formula  symmetry  measured  method  result
CsCl-type TlI  Pm-3m  zone-centre TO phonon = 52 cm⁻¹ (CsCl type)  r2SCANh  long-wavelength transverse optical (TO) phonon frequency 24.6 cm⁻¹
PdSe  P4₂/mbc, No. 135  volume = 19.50 Å³/atom (153 K, diffraction)  AM05  V/N 19.6 Å3/atom